Calculated properties

| crystal | symmetry | case | method | remark | result | observed |
|---|---|---|---|---|---|---|
| triclinic SrAu2SiTe3Se | P1 | - | DFT-PBEsol | - | K0 26 GPa | - |
| monoclinic hafnium titanium tin sulfide (HfTiSnS6) | Cm | - | r2SCAN+D3(BJ) | - | volumetric mass density 4.579 g/cm^3; mean nearest-neighbor separation 2.469 Å; lattice parameter along the a axis 13.18 Å; b 3.565 Å; lattice parameter c 8.614 Å; cell angle beta (conventional cell) 105.6 degrees | - |
| TiS3 | P21/m | Ru substituting for Ti, 1 in 8 | DD-RSH-CAM | - | calculated largest energy gap near the Fermi level 1.539 eV; calculated ε(lowest unoccupied) − ε(highest occupied) 1.539 eV | TiS3 (P21/m): optical gap 1.07 eV (at an unstated temperature, from the photocurrent's spectrum, on interconnected ribbons) |
| tetragonal Ni-Rh-Ag-Cu compound NiRh3Ag2Cu6 | I4mm | - | SevenNet-0 (machine-learned potential) | - | Hill shear modulus 42.49 GPa; E_Hill 117.0 GPa; max. Γ phonon freq. (computed cell) 250.9 cm-1; mixing energy relative to Rh2AgCu3 and Ni2AgCu3 in the P4/mmm structure -1.892 meV/atom; Poisson's ratio νH in the Hill approximation 0.377; longitudinal acoustic velocity (polycrystalline average) 4.667 km s⁻¹ | - |
| orthorhombic Ta-W-Mo compound Ta5WMo6 | Immm | - | DFT-HSE06 | - | density of states within about 0.4 eV of the Fermi energy 0.517 states/eV per atom | - |
| orthorhombic yttrium ruthenium silicide (YRuSi) | Pnma | - | DFT (LDA) | - | density of states within about 0.4 eV of the Fermi energy 0.694 states/eV per atom | - |
| monoclinic Ba-Ca-Mg compound BaCaMg | C2/m | - | DFT-PBEsol | - | density of states within about 0.4 eV of the Fermi energy 1.240 states/eV per atom | - |
| LaYTaNbO8 | C2 | - | optB88-vdW | - | conduction-band effective mass 3.01 m₀ | - |
| TaCoNiSi3 | R3m | Al substituting for Si (next to 3 Co and 1 Ni), 1 in 12 | DFT (LDA) | - | density of states within about 0.4 eV of the Fermi energy 0.234 states/eV per atom | - |
| monoclinic Cu2B2S3Se | C2 | Te(S) defect (site 2 of 2), site fraction 1/12 | DFT-r2SCAN | - | substitutional energy 1.74 eV | - |
| trigonal HfSTe | P-3m1 | Bi(Te) defect, site fraction 1/8 | r2SCAN+D3(BJ) | - | lattice parameter along the a axis 3.743 Å; lattice parameter c 12.92 Å; average bond length at the dopant site (3 nearest neighbors) 3.008 Å; per-atom volume change ΔV/V0 -0.249 % | - |
| cubic Li-Zr-Rh-Sn compound LiZrRhSn | F-43m | Pd(Rh) defect, site fraction 1/8 | vdW-DF-C09 | doubtful: it includes the strain energy of another functional's geometry | substitutional energy 1.11 eV | - |